Task: estimate the DFT-PBE result for HgMnTe2 (R3m) (remark: not the ground state).
Answer: E_f -0.1 eV atom⁻¹

Q: What does rev-vdW-DF2 give for GaPSe3 (R-3)?
A: The crystal density is 4.674 g/cm³, the nearest-neighbor distance averaged over all atoms is 2.342 Å, the cell length a is 6.508 Å, the lattice constant c is 19.62 Å and the mean distance between the gallium site and the 6 closest atoms is 2.806 Å.

Experimentally, Ge2SSe (alloy, Pnma) has a band gap of 1.38 eV (polarised absorption and photoreflectance).
Task: estimate the GW (G₀W₀@PBE) result for Ge2SSe (Pmc21).
Answer: theoretical energy gap 1.4 eV

Task: estimate the Stillinger-Weber (force field) result for wurtzite zinc selenide (+3% (0001) biaxial strain).
Answer: elastic strain energy 14.99 meV per atom and average of the two in-plane principal stresses (tension taken as positive) 3.644 GPa

Q: What does DFT (r2SCAN) give for Cd2HgZnTe4 (P3m1)?
A: The hole effective mass (harmonic mean over directions) is 0.159 m0.

Task: estimate the DFT (LDA) result for La2GaScO6 (P4/mmm) (10 GPa).
Answer: cell volume per atom 11 Å³/atom

In the lab, Ge (Fd-3m) shows a volume of 22.63 Å³/atom (298 K, diffraction).
Task: estimate the PW91 result for diamond-cubic Ge (Fd-3m).
Answer: cell volume per atom 24 Å³/atom

Task: estimate the PBEsol+D3 result for In3P2As (I-4m2).
Answer: theoretical energy gap 0.4 eV

Task: estimate the PET-OMAD-S+D3(BJ) (machine-learned potential) result for PbCdI4 (P3m1) (+3.6% biaxial (0001) strain at constant perpendicular cell length) (remark: without LO-TO splitting).
Answer: highest optical phonon frequency at Γ 128 cm⁻¹

Task: estimate the DFT-PBEsol result for Ti6AlSiC4 (P-6m2) (+1% biaxial strain in the (0001) plane).
Answer: elastic strain energy 2.986 meV per atom and average of the two in-plane principal stresses (tension taken as positive) 4.018 GPa

Task: estimate the PBE+D3(BJ) result for MoReP2Cl2 (Cm).
Answer: cell volume per atom 17 Å³/atom

Q: What does DFT-PBE give for AgCu3O2 (Cmce) (uniaxially strained by +2% along [100])?
A: The theoretical smallest valence-to-conduction band gap at the same k-point is 0.565 eV.

Q: What does DFT-PBEsol give for CrMoN2 (R-3m) (remark: not the ground state)?
A: The magnetization M is 0.7 μB per atom.

Q: What does DFT-PBE give for In2BNAs2 (P3m1) (4.5 GPa)?
A: The theoretical energy gap is 0.0 eV.

Q: What does DFT-PBEsol give for Ag2CuIn (P4/mmm)?
A: The directionally averaged resistivity–mean free path product is 8.656 10⁻¹⁶ Ω m², the ρ0λ within the basal plane is 8.333 10⁻¹⁶ Ω m², the out-of-plane (c-axis) ρλ product is 9.384 10⁻¹⁶ Ω m² and the Poisson's ratio (Hill) is 0.391.

Task: estimate the hybrid DFT (HSE06) result for GeSi3O8 (Immm) ([010] axis strained by -4.5%, remaining dimensions unchanged).
Answer: theoretical smallest valence-to-conduction band gap at the same k-point 6.316 eV

Q: What does optB88-vdW give for Sr4AlGa3Si4H4 (P3m1)?
A: The theoretical energy gap is 0.3 eV.

Measurements on unstrained MnO2 (P42/mnm) find a volume of 9.21 Å³/atom (diffraction).
Task: estimate the MACE-MPA-0 (machine-learned potential) result for manganese dioxide (Pnnm) (uniaxially strained by +2% along [001]) (remark: doubtful).
Answer: cell volume per atom 10 Å³/atom

Q: What does MEAM (force field) give for MnFe3 (Cmmm) (remark: without LO-TO splitting)?
A: The highest optical phonon frequency at Γ is 247 cm⁻¹.

Q: What does r2SCAN0 give for CaMgCl4 (C2/m) (uniaxially strained by -1% along [010])?
A: The theoretical energy gap is 7.6 eV.

Q: What does WC give for GeSi2C2Sn (P3m1)?
A: The theoretical energy gap is 0.0 eV.

Q: What does DFT-PBEsol give for Cd2Hg3ZnTe6 (P3m1) (ordered P3m1 structure with 20% unlike-atom pairs)?
A: The cell volume per atom is 33 Å³/atom.

In experiments on AgGaS2 (I-42d), the density is 4.72 g/cm³ (chalcopyrite, X-ray) and a = 5.755, c = 10.28 Å (chalcopyrite, 298 K).
Task: estimate the DFT-PBEsol result for chalcopyrite AgGaS2 (I-42d).
Answer: crystal density 4.774 g/cm³, nearest-neighbor distance averaged over all atoms 2.344 Å, cell length a 5.657 Å, lattice constant c 10.51 Å and mean distance between the sulfur site and the 4 closest atoms 2.397 Å

Q: What does DFT (r2SCAN) give for Hf2SnO6 (P-3m1)?
A: The E_f is -3.0 eV atom⁻¹.